Simulation summary

TiS3 (P21/m); revPBE+D3; a-axis length 4.845 Å; b lattice parameter 3.349 Å; c 8.493 Å; angle between the a and c axes 97.47 degrees; vs experiment: a = 4.968, b = 3.401, c = 8.81 Å (295 K, powder X-ray diffraction, on the paper's own axes)